tetragonal TaAu₄Ag in P4/mmm, tetragonal by r²SCAN → crystallographic density D_x 17.07 g/cm3, ⟨d_NN⟩ 2.875 Å, unit-cell parameter a 2.938 Å, lattice constant c 12.14 Å, average distance between Ta and its 12 nearest neighbours 2.883 Å
MoWCr2Ni2 in Imm2, 1 + 1 superlattice by r2SCAN-L (remark: doubtful: it includes the strain energy of another functional's geometry) → formation energy per atom 0.08 eV per atom
hexagonal NbMoNi₆ in P6̄m2, hexagonal, 1 + 1 superlattice by SevenNet-l3i5 (machine-learned potential) → bulk modulus K 221 GPa
TaNb3Ni4 in I4mm by LDA → DOS within ~0.4 eV of E_F 0.686 states/eV per atom
tetragonal CuBSeS in P4̄, tetragonal, 2 + 2 superlattice by PBEsol → atomic volume 15.1 Å³/atom
trigonal Zr₆SnPb in P3̄m1, trigonal, 2 + 2 superlattice by PET-OMat-S (machine-learned potential) → atomic volume 22.6 Å³/atom
orthorhombic Mo₄Co₂CuNi in Pmm2, orthorhombic, 1 + 1 superlattice by LDA (remark: doubtful: it includes the strain energy of another functional's geometry) → formation energy per atom 0.03 eV per atom
orthorhombic Cr₂FeGa in Immm, orthorhombic by RPA@r2SCAN → formation energy per atom -0.04 eV per atom
monoclinic Mg₂Zn₄S₄TeSe in Cm, monoclinic by r²SCAN → average distance between Zn and its 4 nearest neighbours 2.426 Å
tetragonal Sc₂Ru in P4/mmm, tetragonal by r²SCAN → DOS within ~0.4 eV of E_F 0.853 states/eV per atom
EuGe2-type BaSi₂ by HSE06 (remark: doubtful: it includes the strain energy of another functional's geometry) → formation energy per atom -0.37 eV per atom [experimental value: BaSi2 (Pnma): formation enthalpy -140 kJ/mol, or -0.484 eV/atom (powder, Knudsen effusion vapour pressures)]
TaNbS4 in P-6m2, 1 + 1 superlattice by rVV10 → atomic volume 19.8 Å³/atom